BEEF-vdW run on ordered Fe₃Sn₀.₅Si₀.₅ (R3̄m) finished: theoretical E_gap = 0.00 eV
PBE0@PBE run on Ta₂NbSbO₁₀ (Pm), under biaxial strain of +4.5% in the (010) plane finished: theoretical E_gap = 3.89 eV
HSE06 run on FeCoRuGe (P3m1), ordered P3m1 structure with 33% unlike-atom pairs finished: theoretical E_gap = 0.00 eV
PBEsol+DMFT run on Heusler TiFe₂Ga, under biaxial strain of +1.5% in the (001) plane finished: theoretical E_gap = 0.00 eV
HSE06@PBE run on BiSb₃SeTe₅, 2D form, +1% in-plane uniaxial strain perpendicular to the shortest lattice vector finished: theoretical E_gap = 1.05 eV
HSEsol run on In₅Al₃PSb₇ (Pmm2), in the unit cell of Ga₅Al₃PSb₇ finished: theoretical E_gap = 0.90 eV
HSE06 run on MoN (P6₃/mmc), under biaxial strain of -0.5% in the (112̄0) plane finished: theoretical E_gap = 0.00 eV; vs measured: unstrained MoN (P63mc): band gap = 0 eV (a metal, no gap)
BLYP run on Cu₂Au₆In (Immm) finished: theoretical E_gap = 0.00 eV
PBEsol run on SrCu2GeSe4 (I-42m), on the lattice of SrCu2GeS4 (remark: doubtful: the gap is so narrow that the bands may be crossed or inverted) finished: theoretical E_gap = 0.13 eV
LDA (VWN) run on AgZn₅ (Cmmm) finished: theoretical E_gap = 0.00 eV
HSE06 run on anti-ThCr2Si2-type Dy₂BiO₂ finished: theoretical E_gap = 0.00 eV; vs measured: band gap = 0 eV (ThCr2Si2 type, a metal, no gap)
HSE06 run on LaMnNP (P4/nmm), +1.5% biaxial strain in the (001) plane finished: theoretical E_gap = 0.00 eV